DFT results

We ran PBE on HfZr3C2N2 in Cm, No. 8 and found that its smallest first-neighbour distance of zirconium is 2.309 Å and its largest Zr–ligand distance in the first coordination shell is 2.354 Å. We ran rigid-ion Morse (force field) on wurtzite MgO in P63mc (+1.5% biaxial strain in the (11-20) plane) and found that its E(ε) − E(0) is 1.945 meV atom⁻¹ and its average in-plane stress (tensile positive) is 1.816 GPa. When ScTiN2 (scandium titanium nitride) in Pmmn, No. 59 (-1% uniaxial strain along [010]) is calculated with PBE, the cell parameter a is 3.086 Å, the length of lattice vector b is 4.338 Å, the c-axis lattice parameter is 6.210 Å, the ρ_calc is 4.828 g/cm³, the nearest-neighbor distance averaged over all atoms is 2.147 Å and the smallest first-neighbour distance of scandium is 2.170 Å. When Sc2MgCdAl2O8 in Pm, No. 6 is calculated with PBEsol, the average Al-site bond length (5 nearest neighbors) is 1.876 Å. We ran PET-OMAD-S (machine-learned potential) on zinc-blende gallium mononitride in F-43m, No. 216 and found that its Vickers hardness predicted by an empirical model is 15.12 GPa, its aggregate compressional wave velocity V_P is 7.160 km s⁻¹, its S-wave velocity of the polycrystalline material is 4.049 km s⁻¹ and its Θ_D (elastic) is 596.0 K. In experiments on GaN (F-43m), the Knoop hardness is 1830 kgf/mm² (zincblende). In experiments on GaN (P63mc), the longitudinal speed of sound is 7.799 km/s (single crystal, average of measured single-crystal elastic constants) and the transverse speed of sound is 4.444 km/s (single crystal, average of measured single-crystal elastic constants). In experiments on GaN (wurtzite, P63mc), the Debye temperature is 600 K. We ran PET-OMAD-S (machine-learned potential) on TaSiGe2 in P-4m2, No. 115 and found that its lowest optical phonon frequency at Γ (imaginary shown as negative) is 42.89 cm-1. When W3MoS8 in P-6m2 (+0.75% biaxial strain in the (0001) plane) is calculated with GFN1-xTB (tight binding), the computed bandgap is 0.66 eV. Measurements on Mo0.25W0.75S2 (alloy, P63/mmc) find a band gap of 2.27 eV (1 layer, 300 K, scanning tunnelling spectroscopy). We ran PBEsol on potassium tetrafluorochlorate(III) in I4/mcm, No. 140 and found that its ε(0) is 6.6. When Pt3Cd3SnSb (platinum cadmium tin antimonide) in Pm, No. 6 (+2% biaxial strain in the (100) plane, other dimensions held) is calculated with PBE, the nearest-neighbor distance averaged over all atoms is 2.744 Å, the smallest first-neighbour distance of tin is 2.649 Å and the largest Sn–ligand distance in the first coordination shell is 2.819 Å. When CuAl3 intermetallic in C2/m, No. 12 is calculated with MACE-MPA-0 (machine-learned potential), the lowest optical phonon frequency at Γ (imaginary shown as negative) is 77.57 cm-1. When Co4Al3Si (cobalt aluminum silicide) in R3, No. 146 (+1.6% biaxial strain in the (0001) plane) is calculated with PBE, the V/N is 12.1 Å³/atom. We ran PBE on Cs2CuAsCl6 in Fm-3m (on the lattice of Cs2CuAsBr6) and found that its nearest-neighbor distance averaged over all atoms is 2.877 Å and its average Cl-site bond length (2 nearest neighbors) is 2.706 Å. When HfO2 in Pbca is calculated with PBE, the V/N is 13.2 Å³/atom. Experiment gives it a volume of 11.04 Å³/atom (diffraction). When Ba3Sn2Te7 (barium tin telluride) in I4/mmm, No. 139 (at 2 GPa) is calculated with PBEsol (remark: doubtful), the density of states within about 0.4 eV of the Fermi energy is 0.328 states/eV per atom. When Pt2Ni2GeSi3 in Pm (+1.6% biaxial strain in the (100) plane, other dimensions held) is calculated with PBE (remark: doubtful), the E(ε) − E(0) is 7.532 meV atom⁻¹. We ran PET-OMAD-S (machine-learned potential) on Ge3Si3N8 in C2, No. 5 (-2% uniaxial strain along [001]) and found that its V/N is 10.4 Å³/atom. We ran LDA on 3R-moly disulfide in R3m, No. 160 (+2.4% uniaxial strain along [11-20]) and found that its V/N is 17.0 Å³/atom. In experiments on unstrained MoS2 (R3m), the volume is 17.61 Å³/atom (diffraction). When Ga5AlP4As2 in Cm, No. 8 is calculated with PET-OMat-S+D3(BJ) (machine-learned potential), the modulus of rigidity (Hill average) is 46.13 GPa, the Hill-averaged Young's modulus is 115.4 GPa, the Poisson's ratio from the Hill-averaged bulk and shear moduli is 0.251, the Vickers hardness predicted by an empirical model is 6.966 GPa, the aggregate compressional wave velocity V_P is 5.696 km s⁻¹ and the S-wave velocity of the polycrystalline material is 3.286 km s⁻¹. We ran PBEsol on Ba2TaTiO6 in Fm-3m and found that its ρ_calc is 7.554 g/cm³, its nearest-neighbor distance averaged over all atoms is 2.186 Å, its cell parameter a is 8.078 Å and its average Ta-site bond length (6 nearest neighbors) is 2.019 Å. We ran PBEsol+D3 on Al2SeS in R3m, No. 160 and found that its computed bandgap is 1.09 eV. When aluminium orthophosphate in I-4, No. 82 (-2.25% biaxial strain in the (001) plane, other dimensions held) is calculated with HSE06@PBE, the computed minimum direct band gap is 7.832 eV. When HfNF in F-43m is calculated with GW (G0W0 from PBE), the computed minimum direct band gap is 5.373 eV. We ran PBE on Sc3InAlN5 (scandium indium aluminum nitride) in R3m, No. 160 and found that its hole effective mass (harmonic mean over directions) is 0.634 m_0. When Cd4HgSe5 (cadmium mercury selenide) in I-4m2, No. 119 (+3% biaxial strain in the (100) plane) is calculated with Stillinger-Weber (force field), the V/N is 28.9 Å³/atom.